At the r²SCAN+rVV10 level, tetragonal RhRu4Ti5 (space group P4/mmm) shows an atomic volume of 14.3 Å³/atom. According to DFT (PBEsol), monoclinic ordered GaP0.4As0.4Sb0.2 (space group Cm) has an atomic volume of 22.7 Å³/atom. According to DFT (PBEsol), Ti2Mn2VNiAl2 (space group P-4m2) (remark: doubtful) has an atomic volume of 13.0 Å³/atom. At the MACE-MPA-0 (machine-learned potential) level, orthorhombic Bi2GaHf2TaZr3 (space group Amm2) shows an atomic volume of 21.8 Å³/atom. According to MACE-MPA-0 (machine-learned potential), Mn2ReCdGe2 (space group Cccm) has an atomic volume of 17.4 Å³/atom. According to HSE06 hybrid DFT, tetragonal Pb4Se2SnTe3 (space group I4mm) has an atomic volume of 32.3 Å³/atom. At the DFT (PBEsol) level, Na3LiPtO4 (space group Cm) shows an atomic volume of 12.7 Å³/atom. According to r2SCAN meta-GGA, low quartz (silica) has an atomic volume of 12.7 Å³/atom. Experimentally, it has a volume of 12.58 Å³/atom (diffraction). According to r2SCAN meta-GGA, tetragonal Cu2MgY2 (space group P4/mbm) has an atomic volume of 21.6 Å³/atom. Experiment gives Cu2MgY2 (P4/mbm) a volume of 21.76 Å³/atom (diffraction). According to EAM (force field), orthorhombic Ni7Pt3 (space group Pmm2) has an atomic volume of 12.0 Å³/atom. At the DFT (PBEsol) level, monoclinic rubidium superoxide (RbO2) (space group C2/c) shows an atomic volume of 18.5 Å³/atom. In experiments on RbO2 (I4/mmm), the volume is 21.23 Å³/atom (diffraction). At the DFT-LDA level, rhombohedral B6Ta2W (space group R-3m) shows an atomic volume of 8.8 Å³/atom. According to HSE06 hybrid DFT, tetragonal Ba2N2Ni (space group I4/mmm) has an atomic volume of 21.5 Å³/atom. At the DFT (PBEsol) level, triclinic CrN3Sr2 (space group P-1) shows an atomic volume of 15.2 Å³/atom. When it is measured, the volume is 15.60 Å³/atom (173 K, diffraction). According to r2SCAN meta-GGA, orthorhombic AlPt2Sc3 (space group Immm) has an atomic volume of 18.9 Å³/atom. According to HSE06 hybrid DFT, orthorhombic Ca4F4STe (space group Cmmm) has an atomic volume of 18.3 Å³/atom. At the r2SCAN meta-GGA level, HfZrIrNi (space group F-43m) shows an atomic volume of 16.9 Å³/atom. According to MACE-MPA-0 (machine-learned potential), Sc2Ti2Ni7Pd5 (space group I-42m) has an atomic volume of 13.8 Å³/atom. At the r²SCAN+D3(BJ) level, monoclinic BiSbSc2Te6 (space group Cm) shows an atomic volume of 32.3 Å³/atom. According to PET-OMAD-S (machine-learned potential), rhombohedral GaHgSbTe (space group R3m) has an atomic volume of 31.3 Å³/atom. At the PET-MAD-S 1.6 (machine-learned potential) level, trigonal As2Cu2LaSr (space group P-3m1) shows an atomic volume of 21.9 Å³/atom. At the SOGGA level, tetragonal magnesium telluride (MgTe) (space group P4_2/mnm) shows an atomic volume of 34.6 Å³/atom. Experiment gives MgTe (P63mc) a volume of 32.42 Å³/atom (diffraction). According to DFT (PBEsol), hexagonal MgSe2Zr (space group P6_3/mmc) has an atomic volume of 19.8 Å³/atom. At the DFT (PBEsol) level, Ru3OsTe4Se4 (space group C2/m) shows an atomic volume of 20.4 Å³/atom.